DFT results

| crystal | space group | system | method | calculated band-gap energy [eV] | expt. |
|---|---|---|---|---|---|
| In2O2ClBr | Pmm2 | sheet, 2 layers | PBE+D3 | 2.1 | - |
| HfTiN | Pmn2_1 | (110) slab, 8.0 Å thick film | PBE | 0.0 | - |
| ordered Cd0.5Hg0.5Te | P-4m2 | - | r2SCAN | 0.3 | - |
| Ta2CS | - | (11-20) surface slab, thickness ≈ 8 Å, indices referred to the ordered cell, N substituted for the outermost C | PBE | 0.0 | - |
| NbMo2CN2 | P3m1 | (11-20) surface, 4.4 Å film | PBE | 0.0 | - |
| WVS4 | Pmmn | sheet, 2 layers | optB88-vdW | 0.0 | - |
| Ba2ZrTiO6 | P4/mmm | - | r2SCAN0 | 4.9 | Ba2ZrTiO6 (alloy, Pm-3m): band gap 3.3 eV (diffuse reflectance) |
| PbFCl-type BaFI | - | - | HSE06@PBE | 4.8 | - |